DFT results

Pd₂CuZn₆ in P6̄2m by vdW-DF3-opt2 -> formation energy -0.26 eV/atom
Ni₂PdSn in P6₃/mmc by PET-OMat-S (machine-learned potential) -> shear modulus (Hill average) 23.70 GPa, Young's modulus (Hill average) 67.39 GPa, elastic constant C11 188.3 GPa, elastic constant C12 169.6 GPa, elastic constant C13 83.56 GPa, elastic constant C33 242.3 GPa
YIn3 in P63/mmc by r2SCAN -> density 7.280 g/cm³, mean distance to the nearest neighbour 3.178 Å, lattice constant a 6.685 Å, lattice constant c 5.108 Å, mean distance from the In site to its 12 nearest neighbours 3.264 Å
Ag₂BiGaO₄ in P3̄m1 by HSE06 -> lowest optical phonon at the zone centre (negative if imaginary) 23.51 cm⁻¹
Li₃Ti₃Ir₃SnSi₂ in Imm2, biaxial ε∥ = +0.75%, (100) plane by HSE06 -> theoretical smallest direct gap 1.883 eV, energy relative to the unstrained cell 1.766 meV/atom, mean in-plane stress, positive in tension 2.693 GPa
Sr₂LaNi in P4mm by PET-OMat-S (machine-learned potential) -> shear modulus (Hill average) 9.45 GPa, Young's modulus (Hill average) 25.09 GPa, elastic constant C11 59.01 GPa, elastic constant C12 8.14 GPa, elastic constant C13 11.73 GPa, elastic constant C33 39.91 GPa
K2CrH5 in P4/mmm by r2SCAN -> volume 15.9 Å³/atom
Nb₃As in Pm3̄n by r2SCAN+SOC -> volume 16.8 Å³/atom [expt.: Nb3As (P42/n): volume 17.22 Å³/atom (diffraction)]